Calculated properties

When Ba2TiSnO6 (P4/mmm) (at 12 GPa) is calculated with DFT-r2SCAN, the calculated lowest direct bandgap is 2.543 eV.

We ran DFT-PBE on CoCuAl2 (Cmme) and found that its calculated energy gap is 0.00 eV.

When CuBiSe2 (P3m1) is calculated with SevenNet-l3i5 (machine-learned potential), the V/N is 27.7 Å³ per atom.

We ran DFT-PBEsol on ordered Ta0.5Nb0.5C (P-6m2) (ε_biax = +2.4% in the (11-20) plane, all other strains zero) and found that its density of electronic states g(E) within roughly 0.2 eV on either side of the Fermi level is 0.890 states/eV per atom and its average electron speed at the Fermi level is 3.181 10⁵ m/s.

We ran GLLB-SC on Pb3PtS8 (R-3m) and found that its calculated lowest direct bandgap is 0.761 eV.

We ran GW (G₀W₀@PBE) on rock salt SrTe (Fm-3m) and found that its calculated lowest direct bandgap is 3.591 eV. Measurements on SrTe (Fm-3m) find a smallest direct gap of 3.6 eV (optical spectroscopy).

When HgSe2 (Pa-3) is calculated with WC, the V/N is 25.0 Å³ per atom.

When CdI2-type MgI2 ((0001) biaxial strain, ε = +2%) is calculated with r²SCAN+D3(BJ), the calculated energy gap is 3.98 eV.

We ran vdW-DF-cx on corundum-type Ga2O3 (uniaxial [11-20] strain of +1.2%) and found that its calculated lowest direct bandgap is 2.844 eV. In the lab, unstrained Ga2O3 (corundum, R-3c) shows a smallest direct gap of 5.32 eV.

When a two-dimensional (2D) nanosheet of WSSe (under an in-plane biaxial strain of -0.8%) is calculated with GFN1-xTB (tight binding), the strain energy E_s is 1.608 meV/atom and the avg. in-plane σ_2D (tension > 0) is -1.079 N/m.

We ran DFT-r2SCAN on PbSi9 (I-4) and found that its hole eff. mass (directional harmonic avg.) is 0.209 m0.

We ran GLLB-SC on B8N7Sb (Fmm2) and found that its calculated lowest direct bandgap is 2.399 eV.